Computed values

| compound | space group | case | functional | remark | net magnetic moment [μB per atom] | observed |
|---|---|---|---|---|---|---|
| tetragonal Mn3Ni9Ga4 | P4/mmm | +1.6% (001) biaxial strain | DFT-PBE | - | 0.9 | - |
| rhombohedral LuBi2FeO6 | R3 | - | rSCAN | - | 0.5 | - |
| CoNiCuSn | P21/m | +0.75% uniaxial strain along [001] | vdW-DF-cx | - | 0.3 | - |
| orthorhombic Co4HfZrNi4 | Cmmm | - | DFT (r2SCAN) | - | 0.7 | - |
| cubic BaFeO3 | Pm-3m | -0.5% biaxial strain in the (001) plane | DFT-PBEsol | - | 0.7 | unstrained BaFeO3 (cubic perovskite, Pm-3m): saturation moment per atom = 0.7 μB (powder, in a saturating field, magnetisation) |
| orthorhombic MnFeCo2 | Imm2 | -1.2% (001) biaxial strain | DFT-PBEsol | - | 2.1 | - |
| CoAl | R-3m | +2% biaxial strain in the (0001) plane | LDA (VWN) | - | 0.3 | - |
| orthorhombic iron digermanide | Fmmm | +2% (110) biaxial strain | RPBE | - | 0.0 | - |
| K2NaCrF6 | Fm-3m | - | LAK | - | 0.3 | - |
| CoNiO4 | - | sheet, -2% uniaxial strain along a shortest lattice vector | hybrid DFT (HSE06) | - | 0.2 | - |
| cubic Sr2TiMnO6 | Fm-3m | - | revPBE | - | 0.3 | - |
| monoclinic Mn3NiCu2Al6 | P2/m | under 1.5 GPa pressure | DFT-PBE | - | 0.5 | - |
| monoclinic Rb2Co2Nb4O13 | C2/m | - | PBE+U | - | 0.3 | - |
| Fe7Sn4 | P-6m2 | - | DFT-PBE | - | 1.4 | - |
| trigonal Hf3Mo2CrN6 | P3m1 | - | hybrid DFT (HSE06) | not the ground state | 0.2 | - |
| cubic Mn2NiSi | F-43m | in the unit cell of Mn2RuSi | DFT-PBE | - | 1.0 | - |
| cubic cobalt hexafluorozirconate | Fm-3m | in the unit cell of CrZrF6 | DFT-PBE | - | 0.4 | - |
| orthorhombic CrPbO4 | Cmmm | -1% (001) biaxial strain | DFT (LDA) | - | 0.3 | - |
| tetragonal LaMnCuGe2 | I-4m2 | - | DFT (LDA) | - | 0.7 | - |
| hexagonal manganese telluride | P63/mmc | - | DFT (LDA) | not the ground state | 1.7 | - |
| rhombohedral LaFeCrO4 | R3m | in the unit cell of LuFeCrO4 | DFT-PBE | - | 1.1 | - |
| trigonal GeVCSn | P3m1 | - | AM05 | not the ground state | 0.3 | - |
| tetragonal Co3Pt2Ni3 | P-4m2 | - | DFT-PBEsol | - | 1.0 | - |
| LiCr3O8 | Pnnm | +1% uniaxial strain along [001] | DFT (r2SCAN) | not the ground state | 0.2 | - |